We ran HISS on the (100) surface of CaCu9Cd2 (space group P4/mbm) (4.1 Å film) and found that its WF is 4.27 eV. We ran r2SCAN+D3(BJ)-ATM on the point defect $\mathrm{Se_{S}}$ (q = 0) (site 1 of 4) in Cd$_{2}$SSe (space group R3m, #160) (48 atoms/cell) and found that its theoretical max. energy gap near E$_{F}$ is 1.096 eV and its theoretical E$_{gap}$ (HOMO-LUMO) is 1.096 eV. When the (10-10) surface of Ba2LaAg6 (space group P6/mmm) (14.4 Å film) is calculated with DFT-HSE06, the theoretical band gap E$_{g}$ is 0.00 eV. When bulk CuAlSe2 (chalcopyrite, I-42d) is measured, the band gap is 2.67 eV. When a (11$\bar{2}$0)-oriented surface of copper aluminum diselenide (space group R3m, #160) (thickness t = 5.9 Å) is calculated with DFT-HSE06, the theoretical lowest direct bandgap is 0.930 eV. We ran BEEF-vdW on a (101)-oriented surface of Hf$_{4}$CuP (space group P4/mcc, #124) (thickness t = 4.0 Å) and found that its N(E) within ~0.2 eV of E$_{F}$ is 0.953 states/eV per atom. We ran SevenNet-0 (machine-learned potential) on the point defect $\mathrm{Al_{Ga}}$ in PdGa (space group P2$_{1}$3, #198) (1 of 16 replaced) and found that its substitution energy E$_{sub}$ is -0.56 eV. We ran DFT-HSE06 on FrAgSnCl$_{5}$F (space group P1, #1) and found that its ⟨d$_{NN}$⟩ for Cl is 2.448 Å. We ran SOGGA11 on the point defect $\mathrm{V_{Ti}}$ (q = 0) in TiRhPdCu (space group Pmmm, #47) (32 atoms/cell) and found that its N(E) within ~0.4 eV of E$_{F}$ is 0.471 states/eV per atom. When a (110)-oriented surface of chalcopyrite ZnSiSb$_{2}$ (thickness t = 10.7 Å) is calculated with DFT-r2SCAN, the mean nearest-neighbor separation is 2.576 Å, the film thickness t from the outermost nuclear positions is 9.512 Å and the shortest interatomic contact is 2.485 Å. When Ti2Cu3 (I4/mmm) is measured, the volume is 13.77 Å³/atom (diffraction). When Ti$_{2}$Cu$_{3}$ (space group I4/mmm, #139) is calculated with DFT-r2SCAN, the mean atomic volume is 13.6 Å^3/atom. We ran DFT-PBEsol on WIrRh$_{2}$ (space group Amm2, #38) and found that its N(E) within ~0.4 eV of E$_{F}$ is 0.660 states/eV per atom. When TiCo$_{2}$Al$_{2}$ (space group I4mm, #107) is calculated with PET-OMat-S (machine-learned potential), the ΔE$_{f}$ is -0.51 eV atom⁻¹. We ran DFT (LDA) on the point defect $\mathrm{V_{C}}$ (q = 0) in CaC$_{6}$ (space group P6$_{3}$/mmc, #194) (42-atom supercell, Ca-rich conditions) (remark: doubtful: it includes the strain energy of another functional's geometry) and found that its defect formation enthalpy ΔH$_{f}$ is 4.23 eV. When Mg$_{6}$SnO$_{8}$ (space group Fm$\bar{3}$m, #225) is calculated with DFT-PBEsol, the one-third of the trace of the high-frequency dielectric tensor is 3.269, the polarization-averaged long-wavelength refractive index is 1.808 and the n$_{e}$ − n$_{o}$ is 0.000. When the point defect $\mathrm{Ti_{Ru}}$ (q = 0) in Ti$_{2}$RuZn (space group P4/mmm, #123) (32 atoms per supercell, pure elements as reference) is calculated with PET-MAD-S 1.6 (machine-learned potential), the defect formation enthalpy ΔH$_{f}$ is 1.35 eV. We ran DFT-r2SCAN on the point defect $\mathrm{F_{O}}$ in MnPbTeO$_{6}$ (space group P312, #149) (16.7% F-doped) (remark: not the ground state) and found that its theoretical max. energy gap near E$_{F}$ is 1.471 eV and its theoretical E$_{gap}$ (HOMO-LUMO) is 1.471 eV. We ran DFT-PBEsol on the point defect $\mathrm{Mg_{Nb}}$ in C15 NbCr$_{2}$ (1 of 8 replaced) and found that its substitution energy E$_{sub}$ is 0.92 eV. When PdAuCu$_{2}$Sn$_{2}$ (space group Imma, #74) is calculated with PET-OMat-S (machine-learned potential), the polycrystalline shear modulus in the Voigt-Reuss-Hill approximation is 17.32 GPa, the E$_{VRH}$ is 48.88 GPa, the largest normal-mode wavenumber at the simulation cell's Brillouin-zone center is 178.1 cm^-1, the energy of mixing ΔE$_{mix}$ (reference states: PdCuSn and AuCuSn, both in space group P4/nmm) is 10.84 meV per atom, the Poisson's ratio (Hill) is 0.411 and the longitudinal wave speed c$_{L}$ in a polycrystal is 3.345 km s⁻¹. We ran HISS on Si$_{3}$GeS$_{4}$ (space group Cm, #8) and found that its electron effective mass m* is 0.30 m_e. We ran DFT-PBEsol on a (111) film of Ir3Rh (about 9 Å thick, with Co for the outermost Rh) and found that its WF is 5.54 eV. When Ba$_{4}$Bi$_{2}$S (space group C2/m, #12) is calculated with DFT-r2SCAN, the electron effective mass m* is 0.40 m_e. We ran DFT (LDA) on the point defect $\mathrm{V_{S}}$ (q = 0) (site 2 of 3) in a sheet of antimony trisulfide (30 atoms/cell) and found that its ionization energy is 4.90 eV. We ran DFT (LDA) on VAu3 (space group Pm-3m) and found that its spin polarisation of the electronic states near the Fermi level is 52.73 % and its highest spin magnetic moment among all atomic sites is 2.413 μ_B. When InAl2NAs2 (space group P1) is calculated with DFT-PBEsol, the mean atomic volume is 19.2 Å^3/atom.